Simulation summary

Within PBE, face-centered cubic Au is found to have a density of states within about 0.2 eV of the Fermi level of 0.293 states/eV per atom, a mean Fermi velocity of 13.21 10⁵ m/s, a shear modulus (Hill average) of 18.97 GPa, a Young's modulus (Hill average) of 54.48 GPa, an elastic constant C11 of 156.2 GPa and an elastic constant C12 of 134.0 GPa. Measurements on Au (Fm-3m) find a shear modulus of 27.6 GPa (fcc, 293 K), a Young's modulus of 80 GPa, a C11 of 186 GPa (single crystal, 298 K, adiabatic) and a C12 of 157 GPa (fcc, single crystal, 298 K).

An atomically thin sheet of BiSbTe3 (+1.6% biaxial strain in its plane) was studied in PET-OMAD-S (machine-learned potential), where its energy relative to the unstrained cell equals 2.854 meV/atom and its mean in-plane stress, positive in tension equals 0.881 N/m.

Sc4GaN5 in I4/m was studied in PBEsol, where its volume equals 11 Å³/atom.

diopside (MgCaSi2O6) was studied in HSE06@PBE, where its calculated smallest direct gap equals 7.253 eV.

ZnCd3Mg2Te6 in C222 was studied in HSE06@PBE, where its calculated smallest direct gap equals 1.994 eV.

Within SCAN, Li4HgGeO4 in C2/m is found to have a density of states within about 0.2 eV of the Fermi level of 0.156 states/eV per atom.

Within r2SCAN, Zr2LaNaO6 in Pmma (+2.4% biaxial strain in the (010) plane) is found to have an energy relative to the unstrained cell of 15.04 meV/atom and a mean in-plane stress, positive in tension of 7.413 GPa.

GeSi4 in C2/m was studied in PW91, where its calculated band gap equals 0.6 eV. Experiment gives Si0.8Ge0.2 (alloy, amorphous) an optical gap of 1.62 eV (film, hydrogenated (a-Si1-xGex:H), glow discharge).

Within PBEsol, zinc-blende GaAs in F-43m (-1% biaxial strain in the (110) plane) is found to have a volume of 22 Å³/atom. Measurements on unstrained GaAs (F-43m) find a volume of 22.59 Å³/atom (diffraction).

scheelite-type ZrSiO4 (-0.5% biaxial strain in the (001) plane) was studied in PBE, where its strain normal to the (001) plane equals 0.481 %.

An atomically thin sheet of SnPbS2 (+1.5% biaxial strain in its plane) was studied in PBE (remark: doubtful), where its mean electron effective mass equals 0.22 m_e.

Within PBE, D022 Al3Ta in I4/mmm is found to have a density of states within about 0.2 eV of the Fermi level of 0.167 states/eV per atom and a mean Fermi velocity of 3.592 10⁵ m/s.

Ga3P2As in P3m1 (+0.8% biaxial strain in the (0001) plane) was studied in LDA+SOC, where its calculated band gap equals 1.0 eV.

Within revPBE, MoWN2 in P-3m1 (+1.5% uniaxial strain along [0001], other dimensions held) is found to have a density of states within about 0.2 eV of the Fermi level of 0.469 states/eV per atom and a mean Fermi velocity of 7.063 10⁵ m/s.

Within PBEsol, SiGeO4 in P1 is found to have a volume of 18 Å³/atom.

YLaNa2O4 in C2/m was studied in PBE, where its volume equals 15 Å³/atom.